Computed values

According to r2SCAN, GeIr<sub>8</sub> (I4/mmm, #139) (biaxially strained by +2% in the (110) plane) has a lattice constant a of 8.143 Å, a lattice constant c of 3.967 Å, a density of 20.35 g/cm³, a mean distance to the nearest neighbour of 2.667 Å, a shortest distance from Ge to its first shell of neighbours of 2.678 Å and a longest distance from Ge to its first shell of neighbours of 2.864 Å. At the HSE06 level, AlLaO<sub>6</sub>W (P312, #149) shows a lattice constant a of 5.060 Å, a lattice constant c of 5.184 Å, a density of 6.440 g/cm³ and a mean distance to the nearest neighbour of 1.966 Å. At the PBEsol level, Ta2VFe3 (R-3m) (spins parallel) shows a lattice constant a of 4.864 Å, a lattice constant c of 11.32 Å, a density of 12.46 g/cm³ and a mean distance to the nearest neighbour of 2.480 Å. According to PBEsol, CGd<sub>2</sub> (R-3m, #166) has a lattice constant a of 3.589 Å, a lattice constant c of 18.29 Å, a density of 7.974 g/cm³, a mean distance to the nearest neighbour of 2.468 Å, a shortest distance from C to its first shell of neighbours of 2.468 Å and a longest distance from C to its first shell of neighbours of 2.468 Å. As measured, unstrained LiNbO2 (hexagonal, P63/mmc) has a = 2.906, c = 10.447 Å (X-ray powder diffraction). According to HSE06, LiNbO2 (P63/mmc) (-3.6% uniaxial strain along [11-20]) has a lattice constant a of 2.886 Å, a lattice constant c of 10.46 Å, a density of 5.945 g/cm³, a mean distance to the nearest neighbour of 2.074 Å, a shortest distance from O to its first shell of neighbours of 2.066 Å and a longest distance from O to its first shell of neighbours of 2.152 Å. As measured, unstrained Si (cubic, Fd-3m) has a density of 2.33 g/cm³ (298 K). According to HSE06, Si (C2/m, #12) (biaxially strained by +3.6% in the (010) plane) has a lattice constant a of 14.34 Å, a lattice constant b of 3.790 Å, a lattice constant c of 6.558 Å, a density of 2.108 g/cm³, a mean distance to the nearest neighbour of 2.377 Å and a shortest distance from Si to its first shell of neighbours of 2.346 Å. According to HSE06+D3, C<sub>5</sub>H<sub>5</sub>FBrN (P2<sub>1</sub>/m, #11) has a lattice constant a of 6.626 Å, a lattice constant b of 6.093 Å, a lattice constant c of 8.408 Å, a density of 1.817 g/cm³, a mean distance to the nearest neighbour of 1.191 Å and a β of the conventional cell of 106.5 °. According to HSE06, chalcopyrite BCuSe<sub>2</sub> (biaxially strained by -3% in the (001) plane) has a lattice constant a of 5.163 Å, a lattice constant c of 9.880 Å, a density of 5.859 g/cm³, a mean distance to the nearest neighbour of 2.140 Å, a shortest distance from Se to its first shell of neighbours of 2.068 Å and a longest distance from Se to its first shell of neighbours of 2.068 Å. At the r2SCAN level, CHf<sub>3</sub>N<sub>3</sub>Nb (Amm2, #38) (biaxially strained by -1% in the (001) plane) shows a lattice constant a of 3.167 Å, a lattice constant b of 6.347 Å, a lattice constant c of 9.099 Å, a density of 12.39 g/cm³, a mean distance to the nearest neighbour of 2.221 Å and a shortest distance from C to its first shell of neighbours of 2.200 Å. At the r2SCAN+D3(BJ) level, C<sub>6</sub>H<sub>7</sub>N<sub>3</sub>O<sub>3</sub> (P2<sub>1</sub>/c, #14) (biaxially strained by +1.6% in the (001) plane) shows a lattice constant a of 9.168 Å, a lattice constant b of 11.40 Å, a lattice constant c of 6.546 Å, a density of 1.643 g/cm³, a mean distance to the nearest neighbour of 1.130 Å and a shortest distance from N to its first shell of neighbours of 1.028 Å. When AlPt2 (Pmma) is measured, a = 16.297, b = 3.921, c = 5.439 Å (on the paper's own axes). At the r2SCAN level, AlPt<sub>2</sub> (Pmma, #51) (biaxially strained by -1% in the (100) plane) shows a lattice constant a of 16.53 Å, a lattice constant b of 3.885 Å, a lattice constant c of 5.408 Å, a density of 15.96 g/cm³, a mean distance to the nearest neighbour of 2.594 Å and a shortest distance from Al to its first shell of neighbours of 2.505 Å. At the r2SCAN level, CoReS<sub>4</sub> (Cmmm, #65) shows a lattice constant a of 7.444 Å, a lattice constant b of 7.570 Å, a lattice constant c of 3.546 Å, a density of 6.204 g/cm³ and a mean distance to the nearest neighbour of 2.268 Å.